Calculated properties

W4Tc [I4/m, tetragonal] by revTPSS → atomic volume 15.4 Å^3/atom
Fe2(P2O7)Cl2 [C2, monoclinic] by HSE06 hybrid DFT → maximum magnetic moment on an individual atom 3.89 Bohr magnetons, saturation magnetisation μ_0M_s 0.00 T, energy gain of the FM state over the most stable alternative spin configuration -10 meV per magnetic atom
CrVF8 [P21, monoclinic] by r²SCAN+U+rVV10 → maximum magnetic moment on an individual atom 2.37 Bohr magnetons, saturation magnetisation μ_0M_s 0.00 T, energy gain of the FM state over the most stable alternative spin configuration -5 meV per magnetic atom
GeReO4 [C2/m, monoclinic] by r2SCAN meta-GGA → G 133 GPa, elastic modulus (E) 336 GPa
Bi2Sb [R-3m, rhombohedral] by r²SCAN+rVV10 → G 11 GPa, elastic modulus (E) 30 GPa
V2RuRhAs2 [P-4m2] by r2SCAN meta-GGA → B_0 182 GPa
In2Ge3Sb2 [Pm] by HSE06+D3 → atomic volume 28.7 Å^3/atom
V11Mn8Al5 [C2/m, monoclinic] by r2SCAN meta-GGA → net magnetic moment μ 0.61 Bohr magnetons per atom
PtAu2O5 [C2/m, monoclinic] by r2SCAN meta-GGA → formation enthalpy -0.27 eV per atom
RbSb (001) [P212121, orthorhombic] by r²SCAN+rVV10 → γ_surf 0.25 J/m^2
TaMoMn4Al2 [P4/mmm, tetragonal] by r2SCAN meta-GGA → D_calc 7.84 g/cm3, energy above the lowest-energy combination of other phases 51 meV/atom, cohesive energy E_c 4.39 eV per atom, N(E_F) 0.60 per eV per atom
LiSrAs [Pnma, orthorhombic] by r²SCAN+rVV10 → atomic volume 22.9 Å^3/atom; vs measured: volume 23.13 Å³/atom (295 K, diffraction)
Cs14(Te3)(PO4)4 [P1, triclinic] by r2SCAN meta-GGA → net magnetic moment μ 0.00 Bohr magnetons per atom
SrHgSb2O7 [Imma] by G0W0 with the Bethe-Salpeter equation (from r²SCAN) → energy of the lowest-lying direct excitonic state at the G₀W₀+BSE level 3.23 eV, calculated electron–hole binding energy counted in the optical gap E_opt 0.22 eV
Fe2NbSb [P4/mmm] by r²SCAN+rVV10 → net magnetic moment μ 0.00 Bohr magnetons per atom
CoNiPt2 [P4/mmm] by r2SCAN meta-GGA → atomic volume 13.2 Å^3/atom